Calculated properties

Q: What does r²SCAN+rVV10 give for the (0001) surface of Bi$_{3}$Mg$_{4}$ (P$\bar{3}$m1)?
A: The work function is 5.3 eV.

Q: What does DFT (r2SCAN) give for CuTi$_{3}$Si$_{3}$ (Cmcm)?
A: The bulk modulus is 157 GPa.

Task: estimate the DFT (r2SCAN) result for ZrScN$_{2}$ (R$\bar{3}$m).
Answer: density 5.82 g/cm³, energy above competing phases 11 meV/atom, cohesive energy 6.92 eV/atom and states at Fermi level 0.24 per eV per atom

Task: estimate the DFT (PBEsol) result for Cr$_{2}$GeC MAX phase (remark: the magnetic order is undecided).
Answer: largest atomic moment 0.47 μB, magnetisation 0.00 T, size of the spin polarisation at Fermi level 0.00 % and lead of parallel spins over the best other order -3 meV per magnetic atom

Q: What does hybrid DFT (HSE06) give for Al$_{6}$Cd$_{4}$Te$_{13}$ (I$\bar{4}$3m)?
A: The computed band gap is 1.2 eV.

Task: estimate the DFT (r2SCAN) result for RuMoSi (Pnma).
Answer: mean energy of a set of vacancies 1.85 eV

Q: What does HSE06 with spin-orbit coupling where it matters, averaged at 300 K, over all directions give for GaAgSi$_{3}$H$_{2}$Br$_{3}$ (P$\bar{1}$) (carriers: holes)?
A: The mean hole mass in HSE06 is 0.56 mₑ.

Task: estimate the DFT (r2SCAN) result for Ni$_{10}$KSi$_{5}$ (P4/m).
Answer: bulk modulus 65 GPa

Task: estimate the r²SCAN+rVV10 result for Nb$_{34}$Rb$_{2}$Sb$_{9}$Te$_{4}$I$_{2}$ (Imm2).
Answer: formation energy -0.4 eV/atom

Task: estimate the DFT (r2SCAN) result for Os$_{3}$Si$_{4}$P$_{3}$ (Im$\bar{3}$m).
Answer: magnetic moment 0.0 μB/atom

Task: estimate the r²SCAN+U result for VFeSi$_{2}$O$_{6}$ (C2/c).
Answer: bulk modulus 106 GPa

Task: estimate the DFT (r2SCAN) result for CoLa$_{2}$ (I4/mcm).
Answer: largest atomic moment 1.44 μB, magnetisation 0.00 T, size of the spin polarisation at Fermi level 0.00 % and lead of parallel spins over the best other order -90 meV per magnetic atom

Task: estimate the r²SCAN+U result for V$_{3}$CeCa$_{3}$NaO$_{13}$ (P$\bar{1}$).
Answer: shear modulus 36 GPa and Young's modulus 95 GPa

Task: estimate the DFT (r2SCAN) result for the (10$\bar{1}$) surface of Sc$_{4}$La$_{4}$PSe$_{10}$Br (P1).
Answer: surface energy 0.6 J/m2

Task: estimate the DFT (r2SCAN) result for the (001) surface of Ti$_{3}$BN (P2$_{1}$/m).
Answer: work function 3.4 eV

Task: estimate the DFT (r2SCAN) result for PtPd$_{2}$Nb (Pmn2$_{1}$).
Answer: magnetic moment 0.0 μB/atom

Task: estimate the DFT (r2SCAN) result for the (010) surface of PtAg2 (Cmcm) (slab: large).
Answer: adsorption energy of O by r2SCAN 1.66 eV, adsorption energy of OH by r2SCAN 0.87 eV and adsorption energy of O less that of OH by r2SCAN 0.79 eV

Q: What does DFT (r2SCAN) give for the (001) surface of Ca2NiSi3 (Pmmn) (no spin)?
A: The work function is 2.0 eV.

Task: estimate the DFT (r2SCAN) result for Pt$_{3}$Pd$_{4}$Hf$_{6}$Ge$_{4}$As$_{3}$ (R3).
Answer: shear modulus 42 GPa and Young's modulus 114 GPa

Task: estimate the the study of a defect (r²SCAN, against HSE06's band edges) result for O vacancy in Ba2TiO4 (P21/c).
Answer: mid-gap formation energy of an O vacancy at the oxygen-poor limit -0.97 eV

Task: estimate the DFT (r2SCAN) result for AlLaI$_{6}$ (P$\bar{1}$).
Answer: computed band gap 3.0 eV

Task: estimate the RPA, on RPBE's structures result for the (001) surface of Pd$_{9}$Ti$_{2}$Sb (P4/mmm).
Answer: adsorption energy of H in the RPA -0.48 eV, adsorption energy of CO in the RPA -0.83 eV and adsorption energy of H less that of CO in the RPA 0.35 eV

Task: estimate the RPBE result for PtTc$_{3}$ (P6$_{3}$/mmc) (slab: large) (remark: −0.49 eV on another face).
Answer: adsorption energy of O by RPBE -1.21 eV

Q: What does DFT (r2SCAN) give for Y$_{3}$S$_{4}$ (I4/mmm)?
A: The shear modulus is 48 GPa and the Young's modulus is 121 GPa.

Task: estimate the HSEsol result for Mg8Cd8Sn16P31N (P1).
Answer: computed band gap with spin-orbit coupling 1.43 eV, density 4.26 g/cm³ and energy above competing phases 42 meV/atom

Q: What does r²SCAN+D3 give for Nb$_{2}$Sb$_{3}$S$_{4}$ (P2$_{1}$/m)?
A: The density is 5.57 g/cm³, the energy above competing phases is 35 meV/atom and the states at Fermi level is 0.35 per eV per atom.

Q: What does DFT (r2SCAN) give for Pt$_{5}$Mg$_{3}$B (P6$_{3}$/mcm)?
A: The volume is 15 Å³/atom.

Task: estimate the r²SCANh result for Ni9O14 (P-1).
Answer: volume 9 Å³/atom

Q: What does DFT (r2SCAN) give for Cd$_{2}$Ir$_{3}$P (P4$_{1}$32)?
A: The magnetic moment is 0.0 μB/atom.

Q: What does DFT (r2SCAN) give for LiRhAl2 (R-3m)?
A: The density is 5.00 g/cm³, the energy above competing phases is 65 meV/atom, the cohesive energy is 4.23 eV/atom and the states at Fermi level is 0.28 per eV per atom.

Q: What does r²SCAN+rVV10 give for Be$_{2}$ZnSe$_{3}$ (Imm2)?
A: The magnetic moment is 0.0 μB/atom.

Q: What does hybrid DFT (HSE06) give for SnMgLi$_{2}$Se$_{4}$ (Aem2)?
A: The computed band gap is 2.6 eV.
When SnMgLi2Se4 (orthorhombic diamond-like, Pmn21) is measured, the band gap is 2.62 eV (powder, 300 K, UV-vis-NIR diffuse reflectance).